Simulation summary

Compound, Symmetry, System, Functional, Remark, Result, observed
Sc4AlGaN6, C2/m, -, r²SCAN0, -, calculated lowest direct band-gap energy E_dir 3.727 eV, -
monoclinic TiGe2O6 (001) surface, "C2, No. 5", 5.8 Å film, DFT-LDA, -, CBM depth below vacuum 5.30 eV, -
tetragonal Ru2ZnSi, "P4/mmm, No. 123", -, PET-OMAD-S (machine-learned potential), -, cell volume per atom 12.7 Å3/atom, -
trigonal TiCrSe2 (10-10) surface, "P-3m1, No. 164", 6.4 Å film, DFT (PBE), -, E_vac − EF 4.43 eV, -
WGe2, I4/mmm, -, DFT (r2SCAN), -, N(E) within ~0.2 eV of EF 0.208 states/eV per atom; Fermi-surface average of vF 4.724 10⁵ m/s, -
cubic ZrNi2, "Fd-3m, No. 227", "substitutional Fe on the Ni site (Fe_Ni), 25% Fe", DFT (PBEsol), -, cell length a 6.861 Å; mean distance between the dopant and its 6 nearest neighbours 2.435 Å; volume change per atom -0.478 %, -
monoclinic PtSSe, "C2/m, No. 12", "substitutional Sb on the Pt site (Sb_Pt) (next to 2 S and 4 Se), 8.33% Sb", PBE+D3(BJ), -, cell length a 11.73 Å; b-axis length 3.668 Å; lattice constant c 6.355 Å; mean distance between the dopant and its 6 nearest neighbours 2.626 Å; volume change per atom 2.952 %, -
Zr2CO, P4/mmm, "(110) surface, 9.2 Å film", DFT (PBE), -, N(E) within ~0.2 eV of EF 0.404 states/eV per atom, -
brucite H2MgO2, "P-3m1, No. 164", -, PBE+D3(BJ), -, average ε∞ 2.641; directionally averaged long-wavelength refractive index 1.625; ne − no -0.006, "electronic permittivity = 2.5 (brucite, single crystal, along c, square of measured refractive index), refractive index = 1.559 (brucite, at 589 nm), size of the birefringence = 0.021 (brucite)"
rhombohedral PtTe (10-11) surface, "R-3m, No. 166", 13.5 Å film, MACE-MPA-0 (machine-learned potential), -, γ_surf 0.68 J m⁻², -
trigonal Sr3TaNb2O9, "P-3m1, No. 164", -, DFT (PBE), doubtful: it includes the strain energy of another functional's geometry, heat of formation -2.87 eV atom⁻¹, -
FeB-type TiSi (010) surface, "Pnma, No. 62", 5.4 Å film, DFT (PBE), -, E_vac − EF 4.09 eV, -
rhombohedral ScAlInGaO6, "R3, No. 146", -, DFT (r2SCAN), doubtful, orientationally averaged effective hole mass (harmonic average) 2.220 mₑ, -
tetragonal InGaN2, "P-4m2, No. 115", "substitutional Hg on the Ga site (Hg_Ga), 1 in 8", DFT (PBE), -, calculated energy gap between occupied and unoccupied states 0.000 eV, -
trigonal SnSi5C6, "P3m1, No. 156", "substitutional B on the C site (B_C) (site 2 of 6), 1 in 24", DFT (PBEsol), doubtful, net magnetic moment of the simulation cell (spin only) 0.247 Bohr magnetons; largest local spin magnetic moment μ_spin 0.033 Bohr magnetons, -
bcc Fe, Im-3m, "(001) surface, 5.7 Å film", DFT (PBE), -, N(E) within ~0.2 eV of EF 1.355 states/eV per atom; degree of spin polarisation around EF -67.70 %; largest local spin magnetic moment μ_spin 2.917 Bohr magnetons, -
rhombohedral TaNbFe4Al2, "R-3m, No. 166", -, DFT (PBEsol), doubtful: it includes the strain energy of another functional's geometry, heat of formation -0.45 eV atom⁻¹, -
orthorhombic K3Na2Cl5 (010) surface, "Immm, No. 71", 6.1 Å film, DFT-LDA, doubtful: it includes the strain energy of another functional's geometry, γ_surf 0.21 J m⁻², -
face-centered cubic Li (001) surface, -, 15.1 Å film, DFT (PBEsol), -, E_vac − EF 3.18 eV, "Li (phase not stated): work function = 2.9 eV (polycrystal, flagged as not well substantiated, field emission)"
rhombohedral Ti2CN (11-20) surface, "R-3m, No. 166", 4.5 Å film, WC, doubtful: it includes the strain energy of another functional's geometry, γ_surf 3.72 J m⁻², -
GaP (110) surface, -, 11.7 Å film, DFT (PBE), -, CBM depth below vacuum 4.12 eV, "electron affinity = 3.74 eV ((110) face, photoemission ionisation energy less the band gap)"
half-Heusler YAuPb (110) surface, -, 9.5 Å film, DFT (r2SCAN), doubtful, E_vac − EF 3.71 eV, -
rhombohedral LuOF (0001) surface, "R-3m, No. 166", 6.2 Å film, DFT-LDA, -, CBM depth below vacuum 2.34 eV, -
hexagonal SnGe (11-20) surface, "P6_3/mmc, No. 194", 8.2 Å film, DFT (PBE), -, N(E) within ~0.2 eV of EF 0.584 states/eV per atom, -
monoclinic Sr4MgZnB4O12, "C2/m, No. 12", -, RPBE, doubtful: it includes the strain energy of another functional's geometry, heat of formation -2.53 eV atom⁻¹, -
trigonal In2AlSb3 (11-20) surface, "P3m1, No. 156", 6.8 Å film, HSE06@PBE, -, calculated lowest direct band-gap energy E_dir 1.076 eV, -
Ga2AlAs3, Cc, -, MS2, -, CBM effective mass 0.17 mₑ, -
tetragonal Ba2TiNbO6, "P4/mmm, No. 123", -, MACE-MPA-0 (machine-learned potential), -, heat of formation -3.08 eV atom⁻¹, -
B2 RuAl, Pm-3m, "(110) surface, 4.2 Å film", DFT (PBE), -, N(E) within ~0.2 eV of EF 1.585 states/eV per atom, -
hexagonal NbSiC2 (11-20) surface, "P6_3mc, No. 186", 8.0 Å film, DFT (PBEsol), -, mean nearest-neighbour (NN) spacing 1.903 Å; slab thickness d between the centres of the outermost atoms 6.584 Å; closest atom–atom distance 1.813 Å, -
C11b WSi2, -, -, rev-vdW-DF2, -, N(E) within ~0.2 eV of EF 0.095 states/eV per atom, -
trigonal SrGaSiH (11-20) surface, "P3m1, No. 156", 8.4 Å film, DFT (PBEsol), -, calculated Eg 0.50 eV, -